Calculated properties

| Formula | Symmetry | System | Method | Remark | Result | measured |
|---|---|---|---|---|---|---|
| Li2HCl | R-3m | - | r2SCAN+D3(BJ) | doubtful: it includes the strain energy of another functional's geometry | formation energy -1.21 eV/atom | - |
| BaPbCl4 | #123 | neutral lead monovacancy, calculated in a cell of 24 atoms | r²SCAN | - | mean outward shift of the defect site's first shell of neighbours 0.275 Å; largest shift of a host atom 0.300 Å | - |
| PtAgF6 | #148 | neutral hydrogen interstitial, calculated in a cell of 32 atoms | MS1 | - | density of states within about 0.4 eV of the Fermi level 0.576 states/eV per atom | - |
| ScSeS | #2 | - | GGA-PBEsol | without LO-TO splitting | highest zone-center phonon frequency 306 cm-1 | - |
| InNiF6 | R-3 | (10-10) surface, 4.4 Å film | r²SCAN | - | mean distance to the nearest neighbour 1.870 Å; distance between the film's outermost nuclei 4.811 Å; shortest distance between two atoms 1.728 Å | - |
| SrTiF6 | #225 | bismuth substitutional on titanium, 1 out of 4 | r²SCAN | - | mean distance from the doped site to its 6 nearest neighbours 2.136 Å; change in volume per atom -15.82 % | - |
| IrPd3As8 | #148 | silicon substitutional on arsenic (next to 1 As and 3 Pd), 1 out of 16 | HSE | - | substitution energy 0.54 eV | - |
| Mg3PdCu | Cmcm | neutral Mg-on-Cu antisite, 30-atom cell | HSE | - | density of states within about 0.4 eV of the Fermi level 0.273 states/eV per atom | - |
| Al3PAs2 | #186 | (10-10) surface, 10.3-Å-thick slab | GGA-PBEsol | - | calculated smallest direct gap 1.524 eV | - |
| Ti5Rh4Pt | #123 | (1 0 1) surface, 8.6-Å-thick slab | r2SCAN+SOC | - | density of states within about 0.2 eV of the Fermi level 0.933 states/eV per atom | - |
| Cu8Ge | #139 | (1 0 0) surface, 3.8-Å-thick slab | r²SCAN | doubtful | density of states within about 0.2 eV of the Fermi level 0.352 states/eV per atom | - |
| A15 Mo3Ir | - | scandium substitutional on iridium, 1 out of 8 | GAM | - | density of states within about 0.4 eV of the Fermi level 1.053 states/eV per atom | - |
| wolframite-type NiMoO4 | - | cadmium substitutional on nickel, 1 out of 4 | SCAN0 | not the ground state | calculated widest gap near the Fermi level 4.288 eV; calculated gap between filled and empty levels 4.288 eV; net spin moment of the cell 6 μB; largest spin moment on one atom 1.781 μB | undoped NiMoO4 (P2/c): band gap 1.7 eV (polycrystal, 295 K, optical reflectance edge) |
| HfTaNb2S8 | - | selenium substitutional on sulfur (next to 2 Nb and 1 Ta) in a sheet, 1 out of 24 | rMS-RPBEl | - | work function 5.39 eV | - |
| InGaTe2 | - | 2D sheet | GGA-PBEsol | doubtful | electron affinity 4.02 eV | - |
| SrCO3 | Ama2 | - | r²SCAN | - | formation energy -2.41 eV/atom | SrCO3 (Pnma): formation enthalpy -1220.1 kJ/mol, or -2.5291 eV/atom (298 K) |
| Sc4AsSbBi2 | #10 | tellurium substitutional on antimony, 1 out of 4 | r²SCAN | - | density of states within about 0.4 eV of the Fermi level 0.232 states/eV per atom | - |
| ZrS | P4/nmm | Pb substituting for Zr, 1 in 16 | DFT-LDA | - | density of states within about 0.4 eV of the Fermi level 0.583 states/eV per atom | - |
| BaTiO3 | Pm | neutral O vacancy (next to 1 Ti), 30-atom cell | WC | doubtful: the moment doesn't fit the electron count, so bands are partly filled on this k-mesh | calculated widest gap near the Fermi level 1.865 eV; calculated gap between filled and empty levels 0.000 eV | undoped BaTiO3 (tetragonal perovskite): band gap 3.2 eV (approximate value) |
| Mo3MnGa2C2 | #156 | - | SOGGA | - | density of states within about 0.2 eV of the Fermi level 0.519 states/eV per atom; spin polarisation near the Fermi level -31.37 %; largest spin moment on one atom 2.043 μB | - |
| MnPt3 | P63/mmc | - | GGA-PBEsol | - | net magnetic moment 1.06 μB/atom | MnPt3 (Cu3Au type, Pm-3m): saturation moment per atom 1.01 μB (0 K, ordered state) |
| Bi2SSe2 | #160 | 2D sheet, layer number N = 1 | rVV10 | - | calculated band gap 0.94 eV | - |
| VAu3 | #129 | (1 0 0) surface, 9.3-Å-thick slab | r²SCAN | - | work function 4.71 eV | - |
| MoW5S3Te9 | #8 | widely separated impurity pair | vdW-DF-cx | doubtful: it includes the strain energy of another functional's geometry | interaction energy of the pair (negative for attraction) -0.001 eV | - |